Calculated properties

When TiTaRe2 in Pmmm, No. 47 is calculated with DFT (PBEsol), the unit cell dimension a is 3.122 Å, the lattice parameter b is 4.356 Å, the lattice parameter c is 4.503 Å, the crystal density is 16.30 g/cm^3, the average distance from each atom to its closest neighbor is 2.680 Å and the minimum first-shell distance around Ti is 2.680 Å.
We ran DFT (PBEsol) on KNiS6I in P312, No. 149 and found that its unit cell dimension a is 5.981 Å, its lattice parameter c is 7.453 Å, its crystal density is 3.000 g/cm^3 and its average distance from each atom to its closest neighbor is 2.350 Å.
We ran DFT (PBEsol) on roquesite (CuInS2) (-0.75% uniaxial strain along [110]) and found that its unit cell dimension a is 5.467 Å, its lattice parameter c is 11.12 Å, its crystal density is 4.848 g/cm^3, its average distance from each atom to its closest neighbor is 2.335 Å, its minimum first-shell distance around In is 2.482 Å and its maximum distance from In to its first-shell neighbors is 2.484 Å. Experiment gives unstrained CuInS2 (chalcopyrite, I-42d) a = 5.528, c = 11.08 Å (298 K) and a density of 4.75 g/cm³.
We ran DFT (PBEsol) on WMoO6 in P21 and found that its unit cell dimension a is 3.896 Å, its lattice parameter b is 7.483 Å, its lattice parameter c is 7.648 Å, its crystal density is 5.596 g/cm^3, its average distance from each atom to its closest neighbor is 1.770 Å and its conventional-cell β is 90.07 degrees.
We ran DFT (PBE) on ordered Ga0.5Al0.5As in Cm, No. 8 (R3m order) and found that its unit cell dimension a is 21.09 Å, its lattice parameter b is 4.061 Å, its lattice parameter c is 7.028 Å, its crystal density is 4.329 g/cm^3 and its average distance from each atom to its closest neighbor is 2.483 Å.
When W2Mo2S7Se in Pm, No. 6 (-0.5% biaxial strain in the (001) plane) is calculated with PBE+D3(BJ), the unit cell dimension a is 5.462 Å, the lattice parameter b is 3.154 Å, the lattice parameter c is 12.30 Å, the crystal density is 6.839 g/cm^3, the average distance from each atom to its closest neighbor is 2.409 Å and the minimum first-shell distance around Se is 2.515 Å.
When Mo4S3Se2Te3 in Pm, No. 6 is calculated with PBE+D3(BJ), the unit cell dimension a is 5.684 Å, the lattice parameter b is 3.309 Å, the lattice parameter c is 13.07 Å, the crystal density is 6.902 g/cm^3, the average distance from each atom to its closest neighbor is 2.494 Å and the conventional-cell β is 92.47 degrees.
We ran r2SCAN meta-GGA on Ta5Nb in P2/m, No. 10 and found that its unit cell dimension a is 2.866 Å, its lattice parameter b is 4.677 Å, its lattice parameter c is 8.103 Å, its crystal density is 15.26 g/cm^3, its average distance from each atom to its closest neighbor is 2.850 Å and its conventional-cell β is 90.11 degrees.
When IrPtO4 in Pmmm (-1.5% biaxial strain in the (001) plane) is calculated with DFT (PBE), the unit cell dimension a is 3.165 Å, the lattice parameter b is 6.343 Å, the lattice parameter c is 6.513 Å, the crystal density is 11.46 g/cm^3, the average distance from each atom to its closest neighbor is 1.978 Å and the minimum first-shell distance around Pt is 1.968 Å.
We ran DFT (PBEsol) on ordered Sn0.125Ge0.875 in Cm, No. 8 (+1% biaxial strain in the (001) plane) and found that its unit cell dimension a is 13.69 Å, its lattice parameter b is 4.128 Å, its lattice parameter c is 7.056 Å, its crystal density is 5.308 g/cm^3, its average distance from each atom to its closest neighbor is 2.484 Å and its minimum first-shell distance around Sn is 2.595 Å.
When CaMgH4 in P21/m, No. 11 (-1.5% biaxial strain in the (010) plane) is calculated with DFT (PBE), the unit cell dimension a is 5.775 Å, the lattice parameter b is 3.685 Å, the lattice parameter c is 6.018 Å, the crystal density is 1.803 g/cm^3, the average distance from each atom to its closest neighbor is 2.002 Å and the minimum first-shell distance around Mg is 1.903 Å.
When ScGaO3 in R32, No. 155 (at 8 GPa) is calculated with DFT (PBE), the unit cell dimension a is 5.151 Å, the lattice parameter c is 13.87 Å, the crystal density is 5.086 g/cm^3, the average distance from each atom to its closest neighbor is 1.989 Å, the minimum first-shell distance around O is 1.960 Å and the maximum distance from O to its first-shell neighbors is 2.196 Å.
We ran DFT (PBEsol) on TiPO4 in Cmcm and found that its unit cell dimension a is 5.469 Å, its lattice parameter b is 8.015 Å, its lattice parameter c is 5.816 Å, its crystal density is 3.722 g/cm^3 and its average distance from each atom to its closest neighbor is 1.612 Å. In the lab, it shows a = 5.298, b = 7.911, c = 6.347 Å (diffraction, on the paper's own axes).
When ScMnO3 in P63cm is calculated with PBE+U, the unit cell dimension a is 5.917 Å and the lattice parameter c is 11.28 Å. When it is measured, a = 5.83 Å (hexagonal, LuMnO3 type).
When In2GaAl3P6 in Cm (-1% uniaxial strain along [010]) is calculated with DFT (PBEsol), the unit cell dimension a is 20.63 Å, the lattice parameter b is 3.920 Å, the lattice parameter c is 6.886 Å, the crystal density is 3.587 g/cm^3, the average distance from each atom to its closest neighbor is 2.384 Å and the minimum first-shell distance around Ga is 2.334 Å.
We ran PBE+D3(BJ) on Se in P3121, No. 152 (+2% uniaxial strain along [0001]) and found that its unit cell dimension a is 3.995 Å, its lattice parameter c is 5.236 Å, its crystal density is 5.436 g/cm^3, its average distance from each atom to its closest neighbor is 2.454 Å, its minimum first-shell distance around Se is 2.454 Å and its maximum distance from Se to its first-shell neighbors is 2.454 Å. Measurements on unstrained Se (grey, P3121) find a density of 4.8 g/cm³ (298 K). Measurements on unstrained Se (γ, P3121) find a = 4.36, c = 4.96 Å.
When BaMg2Bi2 in P-3m1, No. 164 (+3% biaxial strain in the (0001) plane) is calculated with DFT (PBE), the unit cell dimension a is 5.067 Å, the lattice parameter c is 8.167 Å, the crystal density is 5.523 g/cm^3, the average distance from each atom to its closest neighbor is 3.100 Å, the minimum first-shell distance around Ba is 3.629 Å and the maximum distance from Ba to its first-shell neighbors is 3.629 Å. Experimentally, unstrained BaMg2Bi2 (Al2CaSi2 type, P-3m1) has a density of 5.95 g/cm³ (X-ray density). Experimentally, unstrained BaMg2Bi2 (P-3m1) has a = 4.86, c = 8.22 Å (diffraction).
When Bi2CoAlO6 in Pmm2, No. 25 is calculated with rev-vdW-DF2 (remark: not the ground state), the unit cell dimension a is 3.682 Å, the lattice parameter b is 7.381 Å, the lattice parameter c is 4.687 Å, the crystal density is 7.821 g/cm^3, the average distance from each atom to its closest neighbor is 1.931 Å and the minimum first-shell distance around Bi is 2.288 Å.
We ran PBE+U on Rb2CoSe2O6 in C2/m, No. 12 and found that its unit cell dimension a is 9.823 Å, its lattice parameter b is 5.624 Å, its lattice parameter c is 7.359 Å and its conventional-cell β is 116.0 degrees.
When an ultrathin sheet of In6Se5S (+1% uniaxial strain along a shortest lattice vector) is calculated with r2SCAN meta-GGA, the unit cell dimension a is 4.052 Å, the lattice parameter b is 20.76 Å, the average distance from each atom to its closest neighbor is 2.621 Å, the thickness d from the bottommost to the topmost atom is 5.357 Å, the minimum first-shell distance around In is 2.537 Å and the maximum distance from In to its first-shell neighbors is 2.799 Å.
When SiC in R3m (at 9 GPa) is calculated with DFT (PBEsol), the unit cell dimension a is 2.811 Å, the lattice parameter c is 34.97 Å, the crystal density is 3.338 g/cm^3, the average distance from each atom to its closest neighbor is 1.785 Å, the minimum first-shell distance around C is 1.505 Å and the maximum distance from C to its first-shell neighbors is 1.874 Å. As measured, SiC (α, P63mc) at ambient pressure has a density of 3.2 g/cm³ (ceramic, sintered).
When Ag2PbSnSe4 in I-4, No. 82 is calculated with DFT (PBE), the unit cell dimension a is 6.249 Å, the lattice parameter c is 12.87 Å, the crystal density is 5.667 g/cm^3, the average distance from each atom to its closest neighbor is 2.670 Å, the minimum first-shell distance around Se is 2.600 Å and the maximum distance from Se to its first-shell neighbors is 2.971 Å.
We ran PBE+U on Na4InFe3O8 in C2/m, No. 12 and found that its unit cell dimension a is 10.83 Å, its lattice parameter b is 6.235 Å, its lattice parameter c is 6.536 Å and its conventional-cell β is 123.5 degrees.
We ran DFT (PBE) on InAlAsSb in R3m, No. 160 (-0.5% uniaxial strain along [0001]) and found that its unit cell dimension a is 4.400 Å, its lattice parameter c is 21.30 Å, its crystal density is 4.721 g/cm^3, its average distance from each atom to its closest neighbor is 2.582 Å, its minimum first-shell distance around Sb is 2.691 Å and its maximum distance from Sb to its first-shell neighbors is 2.858 Å.